DFT-r2SCAN run on Ni2InAl in Fm-3m finished: magnetic moment = 0.0 μB per atom
DFT-r2SCAN run on WB2O6 in No. 13 finished: shear modulus = 32 GPa, Young's modulus = 75 GPa
DFT-r2SCAN run on strontium lanthanum ruthenium oxide SrLaRu2O6 in No. 31, neutral O vacancy defect, O-rich conditions finished: formation energy = 4.0 eV
r²SCAN+rVV10 run on Ga3BSe6(10-10) surface in No. 157 finished: surface energy = 0.6 J/m²
DFT-r2SCAN run on Ti2O in P42/mnm finished: formation energy = -1.9 eV per atom
DFT-PBEsol run on tristrontium silicate in No. 130 finished: volume = 14 Å³ per atom; vs expt.: volume 14.45 Å³/atom (diffraction)
DFT-r2SCAN run on HfTiNbSnB5 in No. 63 finished: formation energy = -0.8 eV per atom
r²SCAN+U run on calcium cerium aluminum oxide CaCeAlO4 in No. 107 finished: bulk modulus = 170 GPa